Calculated properties

We ran vdW-DF-cx on ZnMoO4 (I41/a) and found that its volume is 11.0 Å³/atom. Experimentally, ZnMoO4 (P-1) has a volume of 14.27 Å³/atom (diffraction).
We ran r²SCAN+rVV10 on trigonal NiSb4Te7 (P-3m1) and found that its volume is 30.0 Å³/atom.
When tetragonal Pt5ScSb (P4/mmm) (+1.2% uniaxial strain along [100]) is calculated with HSE06, the volume is 17.2 Å³/atom.
We ran PBEsol on tetragonal Pt3CoLa2Ge4 (P-4m2) (no spin) and found that its volume is 18.5 Å³/atom.
We ran r2SCAN on rhombohedral Lu6MoO12 (R-3) (-3% uniaxial strain along [0001]) and found that its volume is 12.6 Å³/atom.
We ran r²SCAN+D3(BJ) on tetragonal UNTe (P4/nmm) and found that its volume is 20.3 Å³/atom. Measurements on it find a volume of 19.16 Å³/atom (diffraction).
We ran r2SCAN on hexagonal AuHf4GeC2 (P-6m2) (-1.5% biaxial strain in the (0001) plane) and found that its volume is 15.8 Å³/atom.
When ScTi2N3 (P-3m1) is calculated with r2SCAN, the volume is 10.0 Å³/atom.
We ran HISS on Mn2Cr3AlS8 (R-3m) and found that its volume is 18.6 Å³/atom.
When monoclinic C6H4BrNO (P21) (at 1 GPa) is calculated with optPBE-vdW (remark: doubtful: it relaxed to a cell whose proportions differ from the given one's by over 8%), the volume is 11.3 Å³/atom. Measurements on C6H4BrNO (P21) at ambient pressure find a volume of 11.84 Å³/atom (100 K, diffraction).
When ramsdellite titanium dioxide (+1.2% uniaxial strain along [001]) is calculated with GFN1-xTB (tight binding), the volume is 9.9 Å³/atom. Experimentally, unstrained TiO2 (Pnma) has a volume of 11.43 Å³/atom (diffraction).
When CsTlIn2ICl3 (P1) (P1 order with 45% unlike pairs) is calculated with PET-MAD-S 1.6 (machine-learned potential), the volume is 36.6 Å³/atom.
When 2H-CuScO2 is calculated with rigid-ion Morse (force field), the volume is 12.7 Å³/atom. As measured, it has a volume of 12.74 Å³/atom (290 K, diffraction).
When Hf3ZrCN2 (R3m) is calculated with PET-OMAD-S (machine-learned potential), the volume is 13.4 Å³/atom.
We ran PBEsol on tetragonal AuCo4 (I4/m) (spins alternating (001) planes) and found that its volume is 11.3 Å³/atom.
We ran r2SCAN on orthorhombic Sn2Pd5Ag5 (Pmmm) (Pmmm order with 67% unlike pairs) and found that its volume is 16.8 Å³/atom.
We ran HSE06 on monoclinic ordered LiBa0.5Sr0.25Ca0.25Bi (C2/m) and found that its volume is 30.2 Å³/atom.
We ran r2SCAN on tetragonal ordered Mg0.25Zn0.25Hg0.5Te (I-42m) (+2% biaxial strain in the (001) plane) and found that its volume is 33.6 Å³/atom.
When HgN4H8Cl2 (C2/m) is calculated with PBEsol, the volume is 10.2 Å³/atom.
When hexagonal Pt2B (P63/mmc) is calculated with PBEsol, the volume is 12.5 Å³/atom.
When orthorhombic Pb2CSn (Ama2) (+1% biaxial strain in the (001) plane) is calculated with r2SCAN, the volume is 26.7 Å³/atom.
When Pb3Hg3S2Se4 (P-3m1) is calculated with OFR2, the volume is 24.8 Å³/atom.
We ran PBEsol on Ta2CrRu (Fm-3m) and found that its volume is 14.9 Å³/atom.
When tetragonal Pt4VGe3 (I4/mmm) is calculated with BEEF-vdW, the volume is 16.2 Å³/atom.